HgPSeS₂ (C2/m, #12) was studied in rVV10, where its formation energy from the elements equals -0.21 eV atom⁻¹. Ti4S3O3 (C2) was studied in DFT-PBEsol, where its theoretical energy gap equals 0.00 eV. Within HISS+SOC, LiSrP (P4/nmm) is found to have a theoretical energy gap of 1.81 eV. ordered Cs₀.₂₅Rb₀.₅K₀.₂₅H (P4/mmm, #123) was studied in hybrid DFT (HSE06), where its volume equals 27.9 Å³/atom. TaNb2C2 (R-3m) was studied in MACE-MPA-0 (machine-learned potential), where its elastic stiffness c44 equals 106.3 GPa, its Hill-averaged Poisson ratio equals 0.310, its vL (polycrystal) equals 6.857 km s⁻¹, its isotropic aggregate VS equals 3.601 km s⁻¹ and its θD^el equals 512.1 K. MgBe₅S₂Te₄ (P3m1, #156) was studied in MACE-MPA-0 (machine-learned potential), where its formation energy from the elements equals -0.52 eV atom⁻¹. Ga2Al3P3As2 (R3m) (+0.5% biaxial strain in the (0001) plane) was studied in DFT (r2SCAN), where its strain energy equals 0.631 meV per atom and its mean in-plane stress (negative in compression) equals 0.939 GPa. VGa (Cmcm, #63) (-0.75% equibiaxial strain in (001)) was studied in DFT (r2SCAN) (remark: without LO-TO splitting), where its highest Γ-point phonon frequency equals 324 cm⁻¹. Within DFT (r2SCAN), ordered Sc₀.₃₇₅In₀.₃₇₅Al₀.₂₅N (P2/m, #10) (-3% strain applied along the [010] axis) (remark: without LO-TO splitting) is found to have a highest Γ-point phonon frequency of 698 cm⁻¹. Re₃Ga (Fm-3m, #225) was studied in DFT (LDA), where its wavenumber of the lowest-lying optical phonon at the Brillouin zone centre (negative if imaginary) equals 70.56 cm⁻¹. RhGa₂ (I4/mcm, #140) was studied in PET-OMAD-S (machine-learned potential), where its formation energy from the elements equals -0.51 eV atom⁻¹. Within DFT-PBEsol, Mg₂Zr₂Al (I4/mmm, #139) is found to have a volume of 20.6 Å³/atom. Within rVV10, Sc2O2Se (P-3m1) (-2% uniaxial strain along [0001]) is found to have a wavenumber of the lowest-lying optical phonon at the Brillouin zone centre (negative if imaginary) of 148.6 cm⁻¹. Within DFT-PBEsol, Sr2Ag4Ga2SnSi (C2) (remark: doubtful: it relaxed to a cell whose proportions differ from the given one's by over 8%) is found to have a volume of 21.7 Å³/atom. CaLaAl₂Si₂ (C2/m, #12) was studied in PET-OMAD-S (machine-learned potential), where its volume equals 21.9 Å³/atom. Within rigid-ion Morse (force field), Sr3TiSn2O9 (P-3m1) is found to have a volume of 13.0 Å³/atom. Within DFT (LDA), Pb₃Ge₂Sn (P3m1, #156) (remark: doubtful: it relaxed to a cell whose proportions differ from the given one's by over 8%) is found to have a formation energy from the elements of 0.27 eV atom⁻¹. Within PET-OMAD-S+D3(BJ) (machine-learned potential), Au₂ZnSnS₄ (I-42m, #121) is found to have a volume of 21.5 Å³/atom. TiNbSe₄ (P2/m, #10) was studied in rVV10, where its wavenumber of the lowest-lying optical phonon at the Brillouin zone centre (negative if imaginary) equals 99.63 cm⁻¹. Within hybrid DFT (HSE06), PdAg₅ (Cmmm, #65) (+2.4% equibiaxial strain in (100)) is found to have an electronic DOS in a window of about ±0.2 eV centered on the Fermi energy of 0.219 states/eV per atom, a strain energy of 5.569 meV per atom and a mean in-plane stress (negative in compression) of 1.805 GPa. SrScIn (P4/nmm, #129) was studied in AM05, where its electronic DOS in a window of about ±0.2 eV centered on the Fermi energy equals 0.626 states/eV per atom. Ca3GaO (Pm-3m) (+1.6% biaxial strain in the (001) plane) was studied in DFT (r2SCAN) (remark: doubtful: the k-mesh, or the interpolation on it, may be too coarse; without LO-TO splitting), where its highest Γ-point phonon frequency equals 337 cm⁻¹. HfRhPtMg (I-4m2, #119) was studied in DFT-PBEsol (remark: without LO-TO splitting), where its highest Γ-point phonon frequency equals 310 cm⁻¹. Within DFT-PBEsol, Fe3Ge (Fm-3m) (+2.4% uniaxial strain along [111], other dimensions held) is found to have an electronic DOS in a window of about ±0.2 eV centered on the Fermi energy of 0.781 states/eV per atom, a mean Fermi speed of 2.767 10⁵ m/s, a spin polarization around the Fermi energy of -20.20 %, a largest on-site spin moment of 2.584 μ_B, a strain energy of 7.987 meV per atom and a longitudinal stress in uniaxial tension (+) or compression (−) of 8.902 GPa. Experiment gives unstrained Fe3Ge (Pm-3m) an ordered moment of 2.2 μB (for Fe, by magnetisation measurements). Within r2SCAN+rVV10, NbWRuNi (P-1) is found to have a volume of 14.2 Å³/atom. Within optB88-vdW, YIn₂ScO₆ (P1, #1) (remark: doubtful) is found to have a mh* (harmonic average over directions) of 3.313 m_e. ordered Rb₂NaAs₀.₅P₀.₅ (P-6m2, #187) was studied in PET-OMat-S+D3(BJ) (machine-learned potential), where its wavenumber of the lowest-lying optical phonon at the Brillouin zone centre (negative if imaginary) equals 48.91 cm⁻¹. Within PET-MAD-S 1.6 (machine-learned potential), Cs2PtH2 (I4/mmm) is found to have a volume of 25.9 Å³/atom. Within hybrid DFT (HSE06), Ca₃SiS (Imma, #74) is found to have a highest Γ-point phonon frequency of the simulation cell of 338.1 cm⁻¹. Within PET-OMat-S (machine-learned potential), Hf₄CuN₂S (P-6m2, #187) (remark: without LO-TO splitting) is found to have a highest Γ-point phonon frequency of 514 cm⁻¹. Ti₂Al (Immm, #71) was studied in DFT (LDA), where its electronic DOS in a window of about ±0.2 eV centered on the Fermi energy equals 0.807 states/eV per atom and its mean Fermi speed equals 2.495 10⁵ m/s. LiBeAs (P6₃mc, #186) was studied in DFT (r2SCAN), where its mh* (harmonic average over directions) equals 0.234 m_e.